{"compound": "cubic Ir3Ge7", "space_group": "Im-3m", "method": "DFT (r2SCAN)", "density [g/cm³]": 10.92, "energy above competing phases [meV/atom]": 8, "cohesive energy [eV/atom]": 5.07, "states at Fermi level [per eV per atom]": 0.07}
{"compound": "hexagonal YPO4", "method": "DFT (r2SCAN)", "highest vibration at Γ, without the longitudinal shift [cm⁻¹]": 1133, "share of the strongest infrared line between 770 and 1250 cm⁻¹ in the strength of all [%]": 39, "strength of the strongest infrared line between 770 and 1250 cm⁻¹ [km/mol per formula unit]": 1787, "strength per volume of all the infrared lines between 770 and 1250 cm⁻¹ [km/mol per Å³]": 34.09, "strongest infrared line between 770 and 1250 cm⁻¹ [cm⁻¹]": 1020, "experimental value": "YPO4 (I41/amd): highest zone-centre phonon = 1058 cm⁻¹ (Raman)"}
{"compound": "orthorhombic Cd2Au3K", "space_group": "Cmcm", "method": "r2SCAN, with independent particles", "film's extinction coefficient k at 193 nm": 1.07, "film's refractive index n at 193 nm": 0.88}
{"compound": "rhombohedral Bi3SrO6 (10-11)", "space_group": "R-3", "method": "DFT (r2SCAN)", "surface energy [J/m2]": 0.32}
{"compound": "Cu3TeS2", "space_group": "C2/m", "method": "hybrid DFT (HSE06)", "volume [Å³/atom]": 19.5}
{"compound": "Mg2Sn2SbP3", "space_group": "C2", "method": "r2SCAN+rVV10", "volume [Å³/atom]": 26.9}
{"compound": "luzonite AlGa3As4", "method": "DFT (r2SCAN)", "magnetic moment [μB/atom]": 0.00}
{"compound": "Hf2NiAs", "space_group": "P21/m", "method": "r2SCAN+rVV10", "density [g/cm³]": 12.06, "energy above competing phases [meV/atom]": -36, "cohesive energy [eV/atom]": 6.22, "states at Fermi level [per eV per atom]": 0.54}
{"compound": "orthorhombic WCa2SrN4", "space_group": "Pbca", "method": "MPB, on r2SCAN with the gap of HSE06", "least pitch of two waveguides at 532 nm [nm]": 684}
{"compound": "In4Te3", "space_group": "Pnnm", "method": "r2SCAN+rVV10", "shear modulus [GPa]": 18, "Young's modulus [GPa]": 44}
{"compound": "alpha-SrCN2", "method": "a photodiode's simulation (drift-diffusion, with HSE06's gap and AMSET on r2SCAN's bands)", "photodiode bandwidth [GHz]": 1.27, "bandwidth-efficiency product [GHz]": 1.27, "saturation current density [A/cm²]": 66.54, "quantum efficiency at 193 nm [%]": 100}
{"compound": "rhombohedral Ga4CdAs4S", "space_group": "R3m", "system": "carriers: holes", "method": "HSE06 with spin-orbit coupling where it matters, at 300 K", "density-of-states mass of the holes in HSE06 [mₑ]": 0.43}
{"compound": "orthorhombic HgAg2SiSe2S2", "space_group": "Pmn2_1", "method": "hybrid DFT (HSE06)", "theoretical least direct gap [eV]": 1.10}
{"compound": "hexagonal Rh2YSi (10-10)", "space_group": "P6_3/mmc", "method": "DFT (r2SCAN)", "surface energy [J/m2]": 1.93}
{"compound": "BeGeSbP", "space_group": "Cc", "method": "DFT (r2SCAN)", "shear modulus [GPa]": 54, "Young's modulus [GPa]": 130}
{"compound": "monoclinic Cu2Nd4O7", "space_group": "C2/m", "system": "temperature: 300", "method": "Boltzmann equation in the hybrid HSE06", "mean width of the phonons, as a share of their frequency, at 300 K by the Boltzmann equation in HSE06 [%]": 9.70}
{"compound": "tetragonal Zn4MgSe5", "space_group": "I-4", "system": "temperature: 300, grain: 20", "method": "Boltzmann equation in r2SCAN", "mean lattice thermal conductivity at 300 K by the Boltzmann equation in r2SCAN [W/(m K)]": 12.88, "lattice thermal conductivity in its worst direction at 300 K by the Boltzmann equation in r2SCAN [W/(m K)]": 12.21, "ratio of the best direction's lattice thermal conductivity to the worst's at 300 K by the Boltzmann equation in r2SCAN": 1.08, "mean width of the phonons, as a share of their frequency, at 300 K by the Boltzmann equation in r2SCAN [%]": 0.90, "share of the lattice thermal conductivity that is tunnelling between modes at 300 K by the Boltzmann equation in r2SCAN [%]": 1.00, "mean lattice thermal conductivity in r2SCAN at 300 K in grains of 20 nm [W/(m K)]": 2.65}
{"compound": "monoclinic IrSb2", "space_group": "P2_1/c", "method": "hybrid DFT (HSE06)", "theoretical band gap [eV]": 0.81, "experimental value": "band gap = 0.98 eV (polycrystal, from high-temperature transport measurements)"}
{"compound": "monoclinic Ba2GeP2", "space_group": "P2_1/c", "method": "r2SCAN+rVV10", "shear modulus [GPa]": 26, "Young's modulus [GPa]": 65}
{"compound": "tetragonal KGe", "space_group": "I4_1/acd", "method": "DFT (r2SCAN)", "volume [Å³/atom]": 31.3, "experimental value": "KGe (P-43n): volume = 32.65 Å³/atom (296 K, diffraction)"}
{"compound": "monoclinic Mo2Y5O12", "space_group": "C2/m", "method": "DFT (r2SCAN)", "shear modulus [GPa]": 78, "Young's modulus [GPa]": 203}
{"compound": "tetragonal CaGeTe2", "space_group": "P4/mmm", "method": "r2SCAN+rVV10", "density [g/cm³]": 5.19, "cohesive energy [eV/atom]": 3.72}
{"compound": "double perovskite MoNiBa2O6", "method": "Boltzmann equation in r2SCAN+U", "share of the lattice thermal conductivity that is tunnelling between modes at 300 K by the Boltzmann equation in r2SCAN+U [%]": 5.00, "mean width of the phonons, as a share of their frequency, at 300 K by the Boltzmann equation in r2SCAN+U [%]": 1.50}
{"compound": "orthorhombic W3Sc2O12", "method": "hybrid DFT (HSE06)", "remark": "without LO-TO splitting", "highest zone-center phonon [cm-1]": 1054}
{"compound": "GeO2", "space_group": "I-43m", "method": "DFT (r2SCAN)", "bulk modulus [GPa]": 23, "experimental value": "GeO2 (argutite, P42/mnm): bulk modulus = 258 GPa (isothermal)"}
{"compound": "hexagonal BaGeTeO6", "space_group": "P-6c2", "method": "r2SCAN+rVV10", "volume [Å³/atom]": 14.5}
{"compound": "trigonal WSc2Ba3O9", "space_group": "P-3m1", "method": "DFT (r2SCAN)", "electronic permittivity by r2SCAN": 4.56}
{"compound": "orthorhombic NiGe2", "space_group": "Cmce", "method": "DFT (r2SCAN)", "density [g/cm³]": 7.62, "energy above competing phases [meV/atom]": 89, "cohesive energy [eV/atom]": 4.22, "states at Fermi level [per eV per atom]": 0.37}
{"compound": "tetragonal Os2Hf", "space_group": "I4_1/amd", "method": "r2SCAN+rVV10", "spin polarisation of the current, negative for the minority spin [%]": 0.00, "root-mean-square Fermi velocity [10⁵ m/s]": 4.26, "lowest plasma frequency of any direction [eV]": 3.63, "resistivity times mean free path [10⁻¹⁶ Ω m²]": 7.9, "resistivity times mean free path, along the best axis [10⁻¹⁶ Ω m²]": 6.2, "resistivity times mean free path, along the worst axis [10⁻¹⁶ Ω m²]": 17.4}
{"compound": "hexagonal InCu3", "space_group": "P6_3/mmc", "method": "DFT (r2SCAN)", "density [g/cm³]": 9.18, "energy above competing phases [meV/atom]": 21, "cohesive energy [eV/atom]": 3.53, "states at Fermi level [per eV per atom]": 0.32}
{"compound": "monoclinic Ti5O2", "space_group": "C2/m", "method": "DFT (r2SCAN)", "bulk modulus [GPa]": 179}
{"compound": "monoclinic Zn2CdS3", "space_group": "Cc", "method": "DD-RSH-CAM with spin-orbit coupling", "theoretical band gap [eV]": 3.44}